β-NbON by r2SCAN meta-GGA => E_form -1.99 eV atom⁻¹
orthorhombic NaC2O2 [Immm, no. 71] by HSE06 hybrid DFT => E_form -1.01 eV atom⁻¹
trigonal Ge2S3Br2 [P-3, no. 147] by r2SCAN+D4 => total magnetic moment per atom 0.00 μB/atom
cubic Ta2ReTc [Fm-3m, no. 225] by GGA-PBEsol => total magnetic moment per atom 0.00 μB/atom
tetragonal FeSbO4 [I4_1md, no. 109] by HSE06 hybrid DFT => maximum on-site magnetic moment 4.04 μB, magnetisation μ0M 0.00 T, energy gain of the FM state over the most stable alternative spin configuration -94 meV per magnetic atom
WMn2Fe2B5 [I41/a] by r2SCAN meta-GGA (remark: the magnetic order is undecided) => maximum on-site magnetic moment 2.47 μB, magnetisation μ0M 1.23 T, absolute value of the spin polarization at EF 4 %, energy gain of the FM state over the most stable alternative spin configuration 2 meV per magnetic atom
monoclinic Ba3Fe4CrO12 [C2, no. 5] by r2SCAN+U => mass per unit volume 4.47 g/cc, decomposition energy (negative if stable) 9 meV per atom
LuAl3O6 [R3] by r2SCAN meta-GGA => bulk modulus K 210 GPa
LaRe2Ru2Si2 [Cmmm], no spin by r2SCAN meta-GGA => volume 16.8 Å³/atom
cubic MgPdPtAg [F-43m, no. 216] by r2SCAN meta-GGA => volume 15.9 Å³/atom
half-Heusler TaFeSb [F-43m, no. 216] by HSE06 hybrid DFT => calculated electronic band gap 1.59 eV; vs measured: band gap = 0.53 eV (room-temperature FTIR reflectance)
rhombohedral Cs2TlNiF6 [R-3m, no. 166] by r2SCAN+U => E_form -2.50 eV atom⁻¹